Relaxed structures from a DFT study of N on O's site in YOF (R-3m)

They can include metastable forms and reference structures, such as a clean host or a free molecule. Learned potentials proposed many of the starting structures, and made any amorphous part.

A periodic cell (F22NO21Y22, charge -1), relaxed in r2SCAN:
66
Lattice="7.5924 -6.5752 0 -7.5924 -2.1917 6.2998 -1.8981 -7.6711 -6.2998" pbc="T T T"
F 0.069 -8.803 -5.67
Y 3.839 -13.176 -4.552
Y 1.901 -9.868 -4.566
Y -1.896 -9.812 -4.556
O 0.01 -10.959 -4.006
O 3.806 -10.948 -4.004
N -1.898 -7.671 -4.01
O 1.908 -7.678 -4.007
O -0.001 -13.148 -2.288
O -5.699 -9.865 -2.294
O -1.899 -9.904 -2.265
O 1.894 -9.865 -2.297
O 5.695 -9.857 -2.283
O -3.842 -6.549 -2.256
O 0.044 -6.547 -2.255
Y -1.899 -7.669 -1.799
Y -3.788 -10.958 -1.744
Y -0.007 -10.953 -1.74
Y 3.79 -10.959 -1.739
Y -5.693 -7.668 -1.734
Y 1.896 -7.67 -1.744
Y 5.692 -7.673 -1.734
Y 0.003 -4.384 -1.731
F -5.659 -12.065 -0.713
F -1.9 -12.051 -0.688
F 1.873 -12.034 -0.666
F -7.593 -8.772 -0.691
F -3.803 -8.774 -0.691
F 0.007 -8.767 -0.688
F 3.769 -8.777 -0.702
F -1.905 -5.471 -0.683
F 1.927 -5.474 -0.678
F 0 -2.181 -0.69
F -1.892 -14.184 0.641
F 5.628 -7.702 0.633
F -3.791 -10.954 0.68
F -0.012 -10.949 0.688
F -5.675 -7.654 0.675
F -1.899 -7.671 0.717
F 1.896 -7.67 0.681
F -3.801 -4.383 0.684
F 0.007 -4.404 0.668
F 3.786 -4.367 0.671
Y -1.899 -12.058 1.738
Y -7.636 -8.791 1.749
Y -3.802 -8.763 1.729
Y -0.007 -8.762 1.729
Y 3.797 -8.763 1.735
Y -5.701 -5.484 1.737
Y -1.888 -5.475 1.725
Y 1.91 -5.468 1.735
O -1.902 -9.862 2.292
O 1.89 -9.864 2.285
O -7.596 -6.559 2.297
O -3.796 -6.567 2.293
O 0.011 -6.574 2.288
O 3.788 -6.584 2.294
O -1.91 -3.289 2.287
O -3.792 -8.761 4.006
O -0.002 -8.765 4.002
O -5.689 -5.477 4.014
O -1.885 -5.486 3.997
Y -3.787 -6.572 4.566
Y 0.004 -6.572 4.566
Y -5.692 -3.283 4.566
F -1.893 -7.668 5.608

A periodic cell (F22NO21Y22, charge +1), relaxed in r2SCAN with forces of up to 0.27 eV/Å left:
66
Lattice="7.5924 -6.5752 0 -7.5924 -2.1917 6.2998 -1.8981 -7.6711 -6.2998" pbc="T T T"
F -0.196 -8.644 -5.475
Y 3.676 -13.085 -4.818
Y 1.847 -9.822 -4.565
Y -1.976 -9.819 -4.497
O -0.032 -10.944 -4.026
O 3.756 -10.944 -4.037
O 1.876 -7.649 -4.008
N -2.18 -7.511 -3.769
O -3.232 -6.863 -2.771
O -0.006 -13.161 -2.284
O -5.705 -9.892 -2.316
O 1.906 -9.861 -2.291
O 5.713 -9.854 -2.314
O -1.862 -9.914 -2.228
O 0.05 -6.586 -2.214
Y 0.03 -10.998 -1.76
Y 3.853 -10.887 -1.792
Y -5.757 -7.77 -1.756
Y 5.714 -7.678 -1.78
Y -3.81 -10.957 -1.718
Y 1.945 -7.667 -1.731
Y -0.001 -4.377 -1.706
Y -1.715 -7.78 -1.53
F 2.258 -12.265 -0.978
F -1.922 -12.065 -0.676
F -7.57 -8.781 -0.724
F 3.811 -8.792 -0.734
F -3.812 -8.652 -0.7
F -2.001 -5.52 -0.688
F 1.915 -5.471 -0.681
F 0.005 -2.193 -0.685
F -5.784 -11.984 -0.641
F 0.086 -8.84 -0.604
F -1.894 -14.254 0.618
F 0.139 -11.112 0.574
F 5.655 -7.658 0.605
F 3.737 -4.326 0.614
F -3.819 -10.918 0.66
F 1.93 -7.661 0.692
F -5.755 -7.643 0.688
F -0.052 -4.39 0.67
F -3.841 -4.349 0.684
F -1.868 -7.682 0.755
Y -1.892 -12.069 1.697
Y -3.815 -8.771 1.723
Y 3.781 -8.762 1.723
Y -5.688 -5.494 1.746
Y -1.919 -5.456 1.736
Y 1.868 -5.454 1.719
Y 0.028 -8.758 1.765
Y -7.653 -8.72 1.822
O -1.861 -9.895 2.234
O 1.884 -9.866 2.31
O -7.613 -6.573 2.326
O -3.801 -6.578 2.268
O -0.008 -6.557 2.286
O 3.785 -6.526 2.299
O -1.914 -3.265 2.297
O -3.78 -8.772 3.977
O -0.007 -8.752 4.012
O -5.706 -5.485 3.991
O -1.933 -5.444 4.008
Y -3.823 -6.566 4.522
Y -0.009 -6.553 4.544
Y -5.725 -3.293 4.572
F -1.926 -7.645 5.515

A periodic cell (F22NO21Y22, charge +3), relaxed in r2SCAN with forces of up to 0.26 eV/Å left:
66
Lattice="7.5924 -6.5752 0 -7.5924 -2.1917 6.2998 -1.8981 -7.6711 -6.2998" pbc="T T T"
F -0.243 -8.577 -5.428
Y 3.602 -13.01 -4.825
Y -1.896 -9.912 -4.471
Y 1.858 -9.763 -4.516
O 3.732 -10.939 -4.087
O 0.043 -10.932 -3.977
O 1.817 -7.573 -3.864
N -2.462 -7.357 -3.396
O -1.215 -6.737 -3.077
O -3.519 -6.683 -2.492
O 0.024 -13.153 -2.281
O -5.639 -9.858 -2.288
O 5.673 -9.843 -2.313
O -1.82 -9.93 -2.194
O 1.997 -9.898 -2.246
Y 3.893 -10.981 -1.773
Y -5.662 -7.701 -1.795
Y -3.787 -10.978 -1.679
Y 0.093 -11.008 -1.71
Y 5.774 -7.644 -1.729
Y -0.029 -4.201 -1.727
Y 2.131 -7.798 -1.625
Y -1.872 -7.904 -1.329
F 1.321 -5.817 -1.104
F 2.113 -12.167 -0.828
F -7.492 -8.735 -0.736
F 0.126 -8.612 -0.698
F -1.753 -5.571 -0.659
F 0.022 -2.178 -0.696
F -1.887 -12.103 -0.609
F -5.747 -11.972 -0.571
F 3.928 -8.767 -0.642
F -3.812 -8.746 -0.635
F 3.551 -4.489 0.489
F 0.115 -10.928 0.623
F -3.729 -4.374 0.647
F -1.871 -14.383 0.687
F -5.617 -7.624 0.665
F 2.001 -7.623 0.709
F 5.846 -7.576 0.739
F 0.072 -4.305 0.71
F -3.814 -10.88 0.751
F -1.881 -7.716 0.869
Y -7.441 -8.589 1.51
Y -1.889 -12.039 1.722
Y -5.626 -5.429 1.731
Y -1.878 -5.448 1.748
Y -3.782 -8.765 1.83
Y 0.076 -8.762 1.8
Y 3.865 -8.753 1.755
Y 1.862 -5.473 1.78
O -1.833 -9.878 2.309
O 1.969 -9.837 2.312
O -3.775 -6.556 2.282
O 0.005 -6.556 2.305
O -7.525 -6.526 2.309
O 3.812 -6.522 2.292
O -1.854 -3.276 2.327
O 0.057 -8.737 4.034
O -5.669 -5.443 4.028
O -1.909 -5.443 4.031
O -3.734 -8.755 4.064
Y -3.784 -6.524 4.5
Y 0.005 -6.544 4.557
Y -5.651 -3.265 4.568
F -1.902 -7.613 5.542

A periodic cell (F22NO21Y22, charge +3, atomic moments summing to 1.5 μB), relaxed in r2SCAN with forces of up to 0.37 eV/Å left:
66
Lattice="7.5924 -6.5752 0 -7.5924 -2.1917 6.2998 -1.8981 -7.6711 -6.2998" pbc="T T T"
F -0.047 -8.648 -5.585
Y 3.651 -13.064 -4.65
Y -1.892 -9.992 -4.567
Y 1.867 -9.8 -4.538
O 3.751 -10.97 -4.046
O 0.01 -10.933 -3.992
N -1.759 -7.562 -3.87
O 1.836 -7.56 -3.888
O -0.911 -7.018 -3.074
O -0.017 -13.11 -2.31
O 1.95 -9.885 -2.267
O 5.676 -9.86 -2.297
O -5.648 -9.84 -2.307
O -1.934 -9.811 -2.283
O -3.738 -6.653 -2.326
Y 3.831 -11.014 -1.754
Y -5.693 -7.634 -1.818
Y -3.816 -10.992 -1.71
Y 0.014 -10.946 -1.723
Y 5.756 -7.645 -1.705
Y -0.004 -4.2 -1.722
Y 2.08 -7.793 -1.626
Y -2.126 -7.825 -1.329
F 1.486 -5.715 -1.039
F -7.521 -8.705 -0.797
F -0.002 -8.529 -0.768
F -1.674 -5.626 -0.764
F 1.915 -12.05 -0.73
F -1.912 -12.045 -0.654
F 0.004 -2.181 -0.666
F -5.69 -12.012 -0.626
F -3.885 -8.854 -0.567
F 3.892 -8.777 -0.627
F -5.567 -7.58 0.611
F -3.708 -4.453 0.622
F 3.643 -4.443 0.593
F -1.831 -14.319 0.714
F 0.024 -10.899 0.659
F 1.95 -7.654 0.694
F 0.05 -4.362 0.678
F -3.81 -10.939 0.8
F -1.935 -7.718 0.839
F 5.848 -7.589 0.821
Y -7.323 -8.582 1.384
Y -1.9 -12.051 1.736
Y 3.851 -8.761 1.748
Y -5.632 -5.427 1.734
Y 0.051 -8.77 1.784
Y -1.901 -5.491 1.766
Y 1.855 -5.485 1.758
Y -3.77 -8.79 1.871
O -1.853 -9.878 2.342
O 1.963 -9.844 2.279
O -7.516 -6.602 2.324
O -3.802 -6.579 2.324
O -0.009 -6.575 2.299
O 3.777 -6.541 2.261
O -1.869 -3.325 2.299
O 0.048 -8.754 4.03
O -1.918 -5.483 4.023
O -5.677 -5.422 4.036
O -3.74 -8.776 4.101
Y -0.017 -6.551 4.556
Y -3.8 -6.549 4.557
Y -5.637 -3.259 4.551
F -1.884 -7.635 5.642

A periodic cell (F22NO21Y22, atomic moments summing to 0.8 μB), relaxed in r2SCAN with forces of up to 0.16 eV/Å left:
66
Lattice="7.5924 -6.5752 0 -7.5924 -2.1917 6.2998 -1.8981 -7.6711 -6.2998" pbc="T T T"
F 0.049 -8.791 -5.661
Y -1.898 -9.909 -4.628
Y 1.895 -9.86 -4.575
Y 3.752 -13.149 -4.545
O -0.004 -10.971 -4.017
O 3.79 -10.953 -4.009
N -1.899 -7.706 -4.021
O 1.913 -7.667 -4.003
O -0.007 -13.143 -2.286
O -5.69 -9.859 -2.297
O 1.886 -9.859 -2.304
O 5.696 -9.86 -2.295
O -1.899 -9.8 -2.334
O -3.826 -6.559 -2.266
O 0.024 -6.559 -2.268
Y -3.796 -10.943 -1.748
Y -0.002 -10.941 -1.749
Y 3.786 -10.946 -1.738
Y -5.705 -7.667 -1.724
Y 1.905 -7.669 -1.728
Y 5.693 -7.667 -1.735
Y -1.901 -7.613 -1.695
Y 0.01 -4.376 -1.744
F -5.664 -12.057 -0.708
F -1.9 -12.029 -0.698
F 1.879 -12.034 -0.681
F -7.583 -8.763 -0.679
F -3.786 -8.768 -0.682
F -0.006 -8.763 -0.681
F 3.773 -8.78 -0.702
F -1.906 -5.469 -0.686
F 1.918 -5.476 -0.683
F 0.002 -2.196 -0.691
F 5.645 -7.695 0.64
F -1.896 -14.278 0.697
F -3.794 -10.956 0.683
F -0.007 -10.954 0.685
F -5.672 -7.661 0.678
F -1.896 -7.662 0.687
F 1.899 -7.672 0.683
F -3.797 -4.383 0.683
F -0.001 -4.415 0.662
F 3.784 -4.372 0.684
Y -1.897 -12.06 1.736
Y -3.787 -8.768 1.736
Y 0.005 -8.772 1.737
Y 3.799 -8.767 1.729
Y -5.69 -5.472 1.73
Y -1.9 -5.485 1.742
Y 1.892 -5.487 1.736
Y -7.551 -8.767 1.753
O -1.895 -9.863 2.288
O 1.902 -9.86 2.288
O -7.582 -6.57 2.286
O -3.794 -6.574 2.294
O 0 -6.581 2.296
O 3.78 -6.576 2.299
O -1.899 -3.3 2.284
O -3.789 -8.766 4.008
O 0.004 -8.769 4.012
O -5.688 -5.473 4.008
O -1.887 -5.477 4.007
Y -3.789 -6.572 4.566
Y 0 -6.578 4.571
Y -5.685 -3.283 4.565
F -1.902 -7.664 5.62

A periodic cell (F22NO21Y22, charge +2, atomic moments summing to 0.7 μB), relaxed in r2SCAN with forces of up to 0.18 eV/Å left:
66
Lattice="7.5924 -6.5752 0 -7.5924 -2.1917 6.2998 -1.8981 -7.6711 -6.2998" pbc="T T T"
F -0.228 -8.637 -5.42
Y 3.611 -13.041 -4.854
Y -1.934 -9.942 -4.559
Y 1.855 -9.818 -4.562
O 1.903 -14.18 -3.977
O -0.019 -10.977 -4.033
O 3.741 -10.958 -4.011
O 1.9 -7.636 -4.026
N -2.246 -7.483 -3.717
O -3.171 -6.906 -2.835
O -0.025 -13.175 -2.274
O -5.705 -9.89 -2.307
O -1.85 -9.888 -2.272
O 1.894 -9.833 -2.286
O 5.712 -9.846 -2.311
O 0.018 -6.611 -2.275
Y 0.032 -11.004 -1.76
Y 5.724 -7.667 -1.772
Y -3.807 -10.951 -1.721
Y 3.833 -10.815 -1.745
Y -5.803 -7.778 -1.728
Y 1.942 -7.647 -1.735
Y -0.013 -4.389 -1.731
Y -1.685 -7.8 -1.476
F 2.273 -12.269 -1.025
F -1.921 -12.063 -0.675
F -7.576 -8.796 -0.689
F 3.823 -8.753 -0.715
F -3.799 -8.618 -0.727
F -2.024 -5.547 -0.723
F 1.875 -5.482 -0.699
F 0.016 -2.213 -0.674
F -5.799 -11.972 -0.626
F 0.096 -8.832 -0.589
F 0.144 -11.105 0.568
F 3.71 -4.328 0.591
F -1.911 -14.295 0.665
F -3.809 -10.921 0.658
F 1.943 -7.652 0.706
F -5.757 -7.64 0.677
F 5.706 -7.633 0.653
F -0.063 -4.393 0.673
F -3.843 -4.336 0.668
F -1.857 -7.687 0.769
Y -1.894 -12.071 1.702
Y -3.783 -8.773 1.724
Y 3.794 -8.753 1.737
Y -5.685 -5.475 1.743
Y -1.932 -5.466 1.739
Y 1.862 -5.486 1.726
Y 0.04 -8.764 1.779
Y -7.548 -8.703 1.756
O -1.851 -9.897 2.243
O 1.899 -9.862 2.314
O -7.607 -6.574 2.309
O -3.808 -6.577 2.257
O -0.02 -6.56 2.296
O -1.911 -3.275 2.294
O -3.776 -8.768 3.975
O 0.001 -8.752 4.025
O -5.718 -5.487 3.982
O -1.947 -5.44 4.012
Y -3.839 -6.562 4.51
Y -0.032 -6.551 4.551
Y -5.722 -3.305 4.568
F -1.94 -7.641 5.511

A periodic cell (F22NO21Y22, charge +5), relaxed in r2SCAN with forces of up to 0.62 eV/Å left:
66
Lattice="7.5924 -6.5752 0 -7.5924 -2.1917 6.2998 -1.8981 -7.6711 -6.2998" pbc="T T T"
F -0.151 -8.635 -5.45
Y 3.385 -12.933 -5.111
Y -1.794 -10.014 -4.594
Y 1.875 -9.706 -4.494
O 0.118 -10.983 -3.967
O 3.684 -11.048 -4.037
O 2 -14.152 -3.935
O 1.824 -7.55 -3.885
N -2.776 -6.776 -3.383
O -1.556 -7.083 -3.331
O 5.683 -9.847 -2.322
O -1.746 -9.742 -2.301
O -3.389 -6.825 -2.26
O 0.049 -13.166 -2.196
O -5.59 -9.867 -2.24
O 2.015 -9.806 -2.226
Y 5.792 -7.638 -1.755
Y 0.124 -10.999 -1.69
Y -3.698 -10.911 -1.704
Y 3.857 -10.841 -1.662
Y -5.686 -7.718 -1.718
Y -0.049 -4.237 -1.728
Y 2.135 -7.74 -1.616
F 0.328 -6.466 -1.599
Y -1.607 -7.897 -1.167
F 2.145 -12.141 -0.849
F -1.867 -12.004 -0.651
F -7.48 -8.77 -0.719
F -1.88 -5.543 -0.699
F 0.001 -2.222 -0.657
F -5.708 -12.084 -0.552
F -3.641 -8.705 -0.589
F 3.999 -8.704 -0.594
F 0.217 -8.868 -0.503
F 3.31 -4.757 0.251
F -5.615 -7.626 0.648
F 0.179 -4.448 0.629
F -1.928 -14.388 0.66
F 0.113 -11.079 0.702
F 2.043 -7.505 0.676
F -3.743 -4.319 0.678
F -3.811 -10.914 0.777
F -1.786 -7.692 0.948
F 6.048 -7.392 0.857
Y -7.415 -8.621 1.488
Y -1.891 -12.062 1.715
Y -5.637 -5.445 1.738
Y -1.842 -5.436 1.747
Y -3.759 -8.762 1.823
Y 3.905 -8.74 1.802
Y 0.119 -8.794 1.88
Y 1.888 -5.515 1.89
O -3.746 -6.532 2.222
O -1.822 -9.886 2.318
O 2.023 -9.842 2.341
O -7.588 -6.65 2.347
O -1.783 -3.249 2.276
O 0.037 -6.579 2.354
O -5.7 -5.509 4.023
O -1.852 -5.37 3.998
O 0.101 -8.776 4.088
O -3.771 -8.716 4.059
Y -3.728 -6.445 4.398
Y 0.029 -6.542 4.571
Y -5.614 -3.307 4.597
F -1.906 -7.59 5.372

A periodic cell (F22NO21Y22, charge +5), relaxed in r2SCAN with forces of up to 0.60 eV/Å left:
66
Lattice="7.5924 -6.5752 0 -7.5924 -2.1917 6.2998 -1.8981 -7.6711 -6.2998" pbc="T T T"
F -0.025 -8.849 -5.602
F 1.61 -11.855 -5.35
Y 3.582 -13.022 -4.652
Y 2.103 -9.723 -4.686
F -1.941 -7.462 -4.386
O 3.912 -10.91 -4.159
O -0.668 -10.127 -3.321
N -1.693 -9.832 -2.608
O 0.088 -13.013 -2.481
O 1.952 -9.944 -2.452
O 5.757 -9.815 -2.357
O -0.032 -6.611 -2.446
O -3.704 -6.527 -2.429
Y 0.071 -4.381 -1.89
Y -4.098 -10.962 -1.75
Y 3.922 -10.892 -1.833
Y -5.643 -7.671 -1.839
Y 1.914 -7.667 -1.833
O -1.827 -10.572 -1.577
Y -1.878 -7.418 -1.622
Y 0.418 -11.123 -1.477
F -3.693 -8.767 -0.952
F -0.04 -2.148 -0.91
F -0.031 -8.813 -0.834
F 3.768 -8.751 -0.81
F 1.888 -5.496 -0.774
F -5.743 -12.055 -0.707
F 2.151 -12.127 -0.659
F -7.733 -8.691 -0.684
F -1.747 -5.363 -0.696
F -1.617 -12.899 -0.218
F -3.725 -10.928 0.533
F 5.62 -7.508 0.487
F -5.605 -7.724 0.551
F 1.873 -7.691 0.574
F -1.904 -7.581 0.585
F -3.681 -4.299 0.65
F 0.07 -10.954 0.679
F 0.271 -4.13 0.784
Y -0.228 -2.013 1.214
Y 3.735 -8.758 1.626
Y -7.392 -8.725 1.603
Y -0.01 -8.744 1.644
Y 1.869 -5.641 1.575
Y -1.815 -11.946 1.727
Y -3.734 -8.673 1.65
Y -5.612 -5.454 1.72
Y -1.873 -5.369 1.709
O -5.601 -9.819 2.21
O -1.898 -9.79 2.178
O 1.883 -9.839 2.21
O -7.532 -6.605 2.182
O 3.786 -6.596 2.195
O -3.727 -6.512 2.24
O -0.023 -6.544 2.151
O -1.82 -3.072 2.272
O -3.792 -8.694 3.934
O -0.049 -8.709 3.911
O -5.666 -5.447 3.944
O -1.885 -5.365 3.932
O -3.921 -2.146 3.945
Y -1.945 -9.796 4.412
Y 0.003 -6.543 4.377
Y -3.788 -6.538 4.476
Y -5.774 -3.241 4.453
F -1.856 -7.385 5.685

A periodic cell (F22NO21Y22, charge +4, atomic moments summing to 0.8 μB), relaxed in r2SCAN with forces of up to 0.24 eV/Å left:
66
Lattice="7.5924 -6.5752 0 -7.5924 -2.1917 6.2998 -1.8981 -7.6711 -6.2998" pbc="T T T"
F -0.187 -8.764 -5.481
Y 3.526 -13.008 -4.811
Y 1.829 -9.877 -4.493
O 3.697 -10.983 -3.953
O 1.934 -7.729 -3.982
O 1.929 -14.184 -3.868
O -0.077 -11.021 -3.88
N -2.187 -7.225 -3.672
O -1.91 -8.487 -3.322
O -3.03 -6.681 -2.716
O 3.819 -6.656 -2.261
O 5.734 -9.968 -2.231
O 1.966 -9.888 -2.209
O 0.019 -6.737 -2.2
O -0.084 -13.23 -2.133
Y 0.25 -11.102 -1.657
Y 3.879 -10.925 -1.675
Y 5.703 -7.756 -1.697
Y 0.03 -4.529 -1.713
Y -3.977 -11.015 -1.645
Y -5.837 -7.843 -1.631
Y 1.969 -7.721 -1.647
F -1.84 -10.365 -1.497
Y -1.659 -7.788 -1.221
F 2.206 -12.294 -0.924
F -3.774 -8.668 -0.765
F -0.004 -2.352 -0.685
F -5.777 -12.021 -0.576
F -7.62 -8.856 -0.584
F 3.882 -8.825 -0.612
F -1.981 -5.656 -0.552
F 1.901 -5.572 -0.643
F 0.116 -8.923 -0.511
F -2.016 -14.034 0.545
F -0.012 -11.308 0.596
F -3.649 -11.051 0.632
F -5.69 -7.738 0.723
F -0.03 -4.57 0.7
F 3.636 -4.348 0.671
F 1.979 -7.712 0.795
F 5.811 -7.638 0.777
F -3.793 -4.412 0.754
F -1.865 -7.796 0.932
Y -0.019 -2.486 1.524
Y -3.756 -8.863 1.815
Y -7.468 -8.806 1.786
Y 3.81 -8.812 1.786
Y -5.667 -5.569 1.8
Y 1.842 -5.572 1.832
Y -1.885 -12.143 1.862
Y 0.05 -8.873 1.858
Y -1.919 -5.532 1.874
O 1.899 -9.968 2.33
O -3.782 -6.649 2.349
O -1.847 -9.982 2.357
O -7.576 -6.708 2.363
O -0.013 -6.671 2.362
O -1.851 -3.324 2.402
O -5.704 -5.574 4.039
O -3.877 -2.264 4.034
O 0.003 -8.871 4.099
O -1.888 -5.487 4.168
Y -3.842 -6.652 4.58
Y -0.039 -6.731 4.589
Y -5.732 -3.406 4.608
F -1.97 -7.741 5.59

A periodic cell (F22NO21Y22, charge +2, atomic moments summing to 0.7 μB), relaxed in r2SCAN with forces of up to 0.17 eV/Å left:
66
Lattice="7.5924 -6.5752 0 -7.5924 -2.1917 6.2998 -1.8981 -7.6711 -6.2998" pbc="T T T"
F -0.303 -8.597 -5.357
Y 3.602 -13.035 -4.855
Y -1.942 -9.96 -4.553
Y 1.865 -9.825 -4.558
O -0.015 -10.979 -4.033
O 3.751 -10.96 -4.012
O 1.908 -7.647 -4.033
N -2.362 -7.455 -3.62
O -3.302 -6.89 -2.736
O -0.01 -13.184 -2.284
O -5.692 -9.881 -2.322
O -1.844 -9.894 -2.269
O 5.713 -9.856 -2.306
O 1.903 -9.843 -2.286
O 0.016 -6.623 -2.297
Y 0.041 -11.014 -1.755
Y -5.765 -7.768 -1.756
Y 5.727 -7.675 -1.763
Y -3.806 -10.954 -1.72
Y 3.837 -10.833 -1.741
Y 1.942 -7.656 -1.74
Y -0.006 -4.388 -1.731
Y -1.695 -7.799 -1.47
F 2.233 -12.246 -0.984
F -1.907 -12.087 -0.667
F -7.545 -8.806 -0.699
F 3.834 -8.764 -0.71
F -3.796 -8.665 -0.703
F -1.992 -5.546 -0.711
F 1.866 -5.487 -0.705
F 0.039 -2.221 -0.676
F -5.823 -11.931 -0.602
F 0.093 -8.827 -0.6
F 0.138 -11.084 0.58
F 3.704 -4.315 0.582
F -1.894 -14.346 0.677
F -3.792 -10.94 0.664
F 1.934 -7.661 0.696
F -5.746 -7.64 0.678
F 5.735 -7.634 0.651
F -0.059 -4.389 0.681
F -3.829 -4.348 0.665
F -1.86 -7.694 0.777
Y -1.89 -12.069 1.704
Y -3.777 -8.785 1.726
Y 3.801 -8.759 1.725
Y -7.523 -8.689 1.738
Y -5.68 -5.473 1.733
Y -1.928 -5.469 1.75
Y 1.858 -5.491 1.716
Y 0.042 -8.77 1.776
O -1.849 -9.903 2.252
O 1.907 -9.861 2.309
O -7.599 -6.567 2.309
O -3.804 -6.584 2.258
O -0.017 -6.564 2.299
O 3.789 -6.519 2.289
O -1.914 -3.284 2.297
O -3.774 -8.773 3.978
O 0.004 -8.755 4.024
O -5.706 -5.489 3.975
O -1.948 -5.445 4.026
Y -3.836 -6.572 4.51
Y -0.022 -6.557 4.552
Y -5.714 -3.299 4.551
F -1.94 -7.645 5.514

A periodic cell (F22NO21Y22, charge +1), relaxed in r2SCAN with forces of up to 0.32 eV/Å left:
66
Lattice="7.5924 -6.5752 0 -7.5924 -2.1917 6.2998 -1.8981 -7.6711 -6.2998" pbc="T T T"
F 0.024 -8.881 -5.63
Y 3.78 -13.208 -4.475
Y 1.882 -9.91 -4.525
O 3.794 -11 -3.953
O 1.882 -7.698 -3.982
O -0.046 -11.043 -3.929
N -1.913 -7.843 -3.875
O -1.702 -9.035 -2.894
O -5.733 -9.879 -2.26
O 1.904 -9.864 -2.276
O 5.704 -9.869 -2.3
O 0.017 -13.198 -2.2
O -3.852 -6.55 -2.172
O 0.022 -6.561 -2.197
Y -3.943 -11.026 -1.665
Y 0.111 -10.995 -1.698
Y 3.798 -10.933 -1.697
Y -5.7 -7.707 -1.68
Y 1.883 -7.686 -1.692
Y 5.666 -7.683 -1.727
Y 0.031 -4.393 -1.744
Y -1.918 -7.445 -1.508
F -1.908 -11.641 -0.924
F -0.005 -2.215 -0.754
F -5.704 -12.083 -0.685
F -3.624 -8.909 -0.71
F 3.764 -8.805 -0.661
F 1.883 -12.006 -0.64
F -0.127 -8.873 -0.646
F -7.609 -8.823 -0.606
F 1.936 -5.506 -0.633
F -1.91 -5.357 -0.606
F -1.916 -14.23 0.696
F -3.83 -11.049 0.73
F -0.014 -11.038 0.736
F 5.657 -7.795 0.653
F -5.594 -7.703 0.651
F 1.863 -7.724 0.7
F 0.021 -4.459 0.668
F 3.782 -4.387 0.744
F -1.904 -7.617 0.77
F -3.778 -4.396 0.776
Y -0.003 -2.322 1.514
Y -1.899 -12.081 1.781
Y -7.59 -8.841 1.8
Y -3.81 -8.802 1.773
Y -0.003 -8.806 1.761
Y 3.799 -8.801 1.762
Y -5.681 -5.514 1.768
Y -1.9 -5.498 1.845
Y 1.896 -5.533 1.782
O -1.913 -9.877 2.294
O 1.886 -9.889 2.313
O -7.575 -6.638 2.302
O 3.8 -6.616 2.326
O -3.789 -6.611 2.355
O 0.003 -6.598 2.35
O -1.837 -3.312 2.41
O -3.817 -8.813 4.03
O -0.017 -8.783 4.033
O -5.682 -5.504 4.034
O -1.902 -5.532 4.108
Y -3.81 -6.638 4.625
Y 0.003 -6.635 4.606
Y -5.717 -3.307 4.571
F -1.913 -7.738 5.687

A periodic cell (F22NO21Y22, charge +4, atomic moments summing to 0.8 μB), relaxed in r2SCAN with forces of up to 0.40 eV/Å left:
66
Lattice="7.5924 -6.5752 0 -7.5924 -2.1917 6.2998 -1.8981 -7.6711 -6.2998" pbc="T T T"
F 0.001 -8.808 -5.68
F 1.6 -11.858 -5.344
Y 2.067 -9.724 -4.667
Y 3.587 -13.032 -4.649
F -1.929 -7.412 -4.464
O 3.896 -10.917 -4.158
O -0.564 -10.039 -3.4
N -1.625 -9.63 -2.641
O 0.07 -13.026 -2.487
O 1.994 -9.925 -2.424
O -0.028 -6.605 -2.438
O -3.694 -6.545 -2.426
O 5.747 -9.819 -2.35
Y 0.06 -4.379 -1.878
Y -4.024 -10.97 -1.776
Y 3.908 -10.912 -1.822
Y -5.654 -7.669 -1.828
Y 1.922 -7.673 -1.821
O -1.836 -10.503 -1.631
Y -1.866 -7.464 -1.61
Y 0.34 -11.068 -1.539
F -3.737 -8.747 -0.893
F -0.036 -2.154 -0.874
F 0.044 -8.766 -0.765
F 3.792 -8.746 -0.784
F 1.9 -5.499 -0.776
F -5.701 -12.073 -0.715
F 2.079 -12.128 -0.694
F -7.709 -8.655 -0.696
F -1.75 -5.371 -0.688
F -1.688 -12.905 -0.214
F 5.64 -7.523 0.528
F -3.738 -10.929 0.556
F -5.619 -7.705 0.58
F 1.904 -7.681 0.599
F -1.907 -7.6 0.598
F -3.737 -4.34 0.618
F 0.05 -10.963 0.657
F 0.255 -4.176 0.745
Y -0.207 -2.071 1.291
Y -0.002 -8.758 1.647
Y 3.747 -8.773 1.634
Y -7.401 -8.731 1.609
Y 1.864 -5.639 1.585
Y -1.832 -11.942 1.729
Y -3.733 -8.689 1.651
Y -5.638 -5.461 1.698
Y -1.89 -5.388 1.695
O -0.025 -6.56 2.145
O 1.884 -9.85 2.212
O -5.605 -9.816 2.22
O -1.89 -9.791 2.202
O -7.558 -6.606 2.184
O 3.787 -6.597 2.207
O -3.75 -6.522 2.233
O -1.873 -3.148 2.222
O -3.779 -8.703 3.94
O -0.03 -8.717 3.926
O -5.675 -5.454 3.939
O -1.89 -5.4 3.92
O -3.897 -2.156 3.951
Y -1.929 -9.802 4.444
Y 0.003 -6.544 4.37
Y -3.79 -6.537 4.469
Y -5.753 -3.254 4.471
F -1.872 -7.41 5.681
